Computed values

formula; space group; system; experiment; method; remark; result
Rh3Ta; P6_3/mmc; -; -; r²SCAN; -; "mass density 14.09 g/cm³; avg. NN distance rNN 2.710 Å; unit-cell parameter a 5.497 Å; cell parameter along the c axis 4.410 Å; mean Rh-site bond distance (CN = 12) 2.730 Å"
NbMoAs4; P2/m; -; -; LDA; -; electronic density of states near the Fermi level (within about 0.4 eV) 0.374 states/eV per atom
Cs3KI4; Cmmm; -; -; r²SCAN; without LO-TO splitting; highest Γ-point phonon frequency 89 cm^-1
TiNi2Si3; R3m; -; -; PBEsol; -; volume 13.5 A^3/atom
Cs3SbF6; R3; -; -; HSE06; -; ΔEf -2.68 eV/atom
GaPtTiLi; P4_2/mmc; -; -; PET-OMAD-S (machine-learned potential); -; total energy with respect to the F-43m-ordered phase 169.7 meV atom⁻¹
β-InSe; P63/mmc; at 1 GPa; InSe (P63/mmc) at ambient pressure: band gap 1.34 eV (12 K, photoluminescence); GW (G0W0@r²SCAN); -; calculated smallest direct gap 1.438 eV
SnAgU; P6_3/mmc; -; -; HSE06; doubtful: it includes the strain energy of another functional's geometry; ΔEf -0.26 eV/atom
Bi2La; Cmmm; -; -; PBEsol; -; volume 30.9 A^3/atom
BiIn; P-6m2; ε_[0001] = -2%, uniaxial; -; WC; -; Fermi velocity averaged over the Fermi surface 9.504 10⁵ m/s
TaSn2ScO6; Fm-3m; -; -; MACE-MPA-0 (machine-learned potential); without LO-TO splitting; highest Γ-point phonon frequency 795 cm^-1
CoFe2Ge; F-43m; (110) biaxial strain, ε = +1%; -; PBEsol; -; "mass density 8.935 g/cm³; avg. NN distance rNN 2.434 Å; shortest Co nearest-neighbour distance 2.433 Å; longest Co bond length in the first coordination shell 2.465 Å; lattice strain perpendicular to the (110) planes -0.794 %"
Cu2Rh7Sr3; R-3m; under 2.5 GPa; -; r²SCAN+D3(BJ); -; calculated electronic band gap 0.00 eV
Sn2Al3MnY3; P-62m; -; -; MS2; -; "electronic density of states near the Fermi level (within about 0.2 eV) 0.560 states/eV per atom; electron spin polarization in an energy window around EF -28.86 %; maximum site-projected spin moment 2.730 μ_B"
hexagonal YSi2; -; -; -; SCAN; -; ΔEf -0.53 eV/atom
La2Ba2O5; P4/mmm; -; -; HSE06; -; "mass density 5.709 g/cm³; avg. NN distance rNN 2.468 Å; unit-cell parameter a 4.607 Å; cell parameter along the c axis 8.670 Å; mean La-site bond distance (CN = 5) 2.317 Å"